Simulation summary

formula, space group, system, observed, functional, result
cubic FeCo6Cu, Fm-3m, -, -, r2SCAN meta-GGA, atomic volume 11.1 Å^3/atom
ScPdZn, Cmcm, -, -, r2SCAN meta-GGA, incompressibility 114 GPa
NiVF8, Pc, element: Li, -, r2SCAN+U, calculated band gap after filling with lithium 1.42 eV
orthorhombic AgCl2 (silver dichloride), Pnnm, -, -, r2SCAN meta-GGA, atomic volume 25.6 Å^3/atom
tetragonal Fe7RhN, P4/mmm, -, -, r2SCAN meta-GGA, enthalpy of formation -0.07 eV per atom
tetragonal GdBeSi, I41md, -, -, r2SCAN meta-GGA, net spin moment 2.53 μB/atom
trigonal Hg3AsTeBr, P3, -, -, r2SCAN+rVV10, enthalpy of formation -0.18 eV per atom
cubic K2WTcO6, Fm-3m, -, -, r2SCAN+U, enthalpy of formation -2.14 eV per atom
orthorhombic KNO3 (potassium nitrate), Pmmn, -, -, GGA-PBE, net spin moment 0.00 μB/atom
orthorhombic Sr3Cu2AuAs3, Cmcm, -, -, r2SCAN+rVV10, density 6.57 g/cm3; decomposition energy (negative if stable) -1 meV per atom; crystal binding energy relative to isolated atoms 3.99 eV per atom
full-Heusler Pd2MnSb, -, -, "ordered moment = 4.4 μB (for Mn, magnetic and neutron diffraction study), net moment = 1.1 μB/atom", r2SCAN meta-GGA, maximum local moment m_max 4.26 μB; μ_0M_s 0.78 T; abs((N_↑ − N_↓)/(N_↑ + N_↓)) at EF 8 %
CsFeCrF6, Imma, -, -, r2SCAN+U, atomic volume 15.8 Å^3/atom
tetragonal CuPt5O8, P-4m2, -, -, GGA-PBEsol, density 11.45 g/cm3; DOS at the Fermi level 0.77 per eV per atom
orthorhombic CsCuPdF6, Imma, -, -, r2SCAN meta-GGA, maximum local moment m_max 0.99 μB; μ_0M_s 0.00 T; abs((N_↑ − N_↓)/(N_↑ + N_↓)) at EF 100 %; energy gain of the FM state over the most stable alternative spin configuration -104 meV per magnetic atom
trigonal NaScF4 (sodium scandium tetrafluoride), P3, -, -, HSE06 hybrid DFT, calculated minimum direct energy gap 8.60 eV
monoclinic Li3Cu3V2O8, C2/c, -, -, r2SCAN meta-GGA, calculated minimum direct energy gap 1.22 eV